First-principles data

Formula, Symmetry, System, Method, Remark, Result, measured
orthorhombic HfNb2O8W, No. 35, on the lattice of HfWTi2O8, PBEsol+U, -, electronic density of states near the Fermi level (within about 0.4 eV) 0.400 states/eV per atom, -
ScNbSi2, Pmn21, +2.4% biaxial strain in the (010) plane, PET-MAD-S 1.6 (machine-learned potential), -, volume 16.9 A^3/atom, -
tetragonal O6PbRu2Sr, No. 99, -, DFT-LDA, doubtful: it includes the strain energy of another functional's geometry, ΔHf -1.71 eV atom⁻¹, -
zinc-blende SZn, -, at 2 GPa, r²SCAN, -, theoretical band-gap energy 2.85 eV, "SZn (β, F-43m) at ambient pressure: band gap 3.6 eV (0 K)"
Cu2Te, F-43m, -, GGA-PBEsol, -, electronic density of states near the Fermi level (within about 0.2 eV) 0.268 states/eV per atom; average electron speed at the Fermi level 4.995 10⁵ m/s, -
trigonal CuFe5Se6, No. 164, -, GGA-PBEsol, -, volume 14.7 A^3/atom, -
tetragonal O2PbSn, No. 99, -1% uniaxial strain along [001], PBE+D3(BJ), without LO-TO splitting, top zone-centre optical mode 428 1/cm, -
tetragonal ordered Sr0.5Ca0.5HfO3, No. 123, on the lattice of SrCaTi2O6, DFT-LDA, -, orientationally averaged effective hole mass (harmonic average) 0.539 m_e, -
Cd2Ga2O5, P-3m1, -, GW (G0W0@PBE), -, theoretical band-gap energy 1.61 eV, -
trigonal CaO6Sb2, No. 162, on the lattice of PbSb2O6, RPBE, -, theoretical band-gap energy 2.00 eV, "unstrained CaO6Sb2 (layered structure, P-31m): band gap 3.6 eV"
tetragonal ordered PbSe0.5Te0.5, No. 115, -, HSEsol, -, theoretical band-gap energy 0.56 eV, "PbSe0.5Te0.5 (alloy, Fm-3m): band gap 0.3 eV (300 K, optical gap)"
rhombohedral FePd, No. 166, -2% biaxial strain in the (10-10) plane, MEAM (force field), -, volume 13.4 A^3/atom, -